Task: estimate the AM05 result for WMoO6 [P4mm] (-2% biaxial strain in the (001) plane).
Answer: theoretical band gap 0.00 eV

Task: estimate the GGA-PBEsol result for O3-NaRhO2 [R-3m] (+3% (0001) biaxial strain, out-of-plane dimension fixed).
Answer: theoretical band gap 0.94 eV
Experimentally, unstrained NaRhO2 (R-3m) has a band gap of 1.8 eV (298 K, UV-vis diffuse reflectance).

Q: What does GW (G0W0 from PBE) give for zinc-blende InP [F-43m]?
A: The theoretical band gap is 1.04 eV.
Measurements on it find a band gap of 1.34 eV (298 K).

Q: What does HSE03 give for rutile VO2 [P4_2/mnm]?
A: The theoretical band gap is 0.00 eV.
As measured, VO2 (monoclinic) has a band gap of 0.7 eV (semiconducting phase below 68 C).

Task: estimate the HSE06@PBE result for LaIn2N3 [P-3m1] (P3m1 order with 17% unlike pairs).
Answer: theoretical band gap 0.94 eV

Q: What does WC give for alpha-Ga2O3 [R-3c] (+3% biaxial strain in the (0001) plane, other dimensions held)?
A: The theoretical band gap is 1.99 eV.
Measurements on unstrained Ga2O3 (α, corundum, R-3c) find a band gap of 5.1 eV.

Q: What does HSE06@PBE give for trigonal Mg4GeSiO8 [P3m1] (+3% (0001) biaxial strain, out-of-plane dimension fixed)?
A: The theoretical band gap is 5.30 eV.

Task: estimate the rSCAN result for monoclinic HfRu2NiSi4 [Pm] (+1% axial strain in the [001] direction).
Answer: theoretical band gap 0.00 eV

Task: estimate the GGA-PBEsol result for PbZrO2Se [P4/mmm] (at 5 GPa).
Answer: theoretical band gap 0.83 eV

Task: estimate the r²SCAN result for cubic NiSi [F-43m].
Answer: theoretical band gap 0.00 eV
In the lab, NiSi (Pnma) shows a band gap of 0 eV (metallic, no gap).

Q: What does TASK give for LiHS [Pmc21] (-1% uniaxial strain along [010])?
A: The theoretical band gap is 4.94 eV.

Q: What does PBEsol+SOC give for a two-dimensional (2D) nanosheet of W2S3Se?
A: The theoretical band gap is 1.54 eV.